Compound	Symmetry	Case	Method	Remark	Result	experiment
InN2Zr	P4/mmm, no. 123	(1+1) SL	r2SCAN meta-GGA	-	bulk modulus K 200 GPa	-
cubic perovskite cesium cadmium fluoride	-	(001) in-plane biaxial strain of +1%	DFT (PBEsol)	doubtful	direction-averaged hole mass m_h (harmonic mean) 0.947 m0	-
marcasite-type ruthenium diarsenide	-	-	DFT (PBEsol)	without LO-TO splitting	maximum zone-center phonon frequency (no LO-TO splitting) 306 cm-1	-
Al2PAs	P-4m2	-	DFT (PBEsol)	-	formation enthalpy -0.5 eV atom⁻¹	-
chalcopyrite silver gallium telluride	-	-	HSE06@PBE	-	computed band gap 1.1 eV	band gap = 1.32 eV (chalcopyrite, 300 K)
GePtZr	F-43m, no. 216	-	PET-OMAD-S (machine-learned potential)	-	atomic volume 19 Å3/atom	GePtZr (Pnma): volume = 16.91 Å³/atom (295 K, diffraction)
GaP (gallium(III) phosphide)	-	at 0.5 GPa	MS2	-	direction-averaged hole mass m_h (harmonic mean) 0.234 m0	GaP (F-43m) at ambient pressure: hole mass = 0.5 m_e (298 K)
AlSb (aluminum antimonide)	-	-	DFT (PBEsol)	-	lattice parameter a 6.169 angstrom; ρ 4.209 g/cm3; average nearest-neighbour interatomic distance 2.671 angstrom; average bond length from Al to its 4 closest atoms 2.671 angstrom	a = 6.136 Å (sphalerite, 298 K), density = 4.22 g/cm³ (zincblende)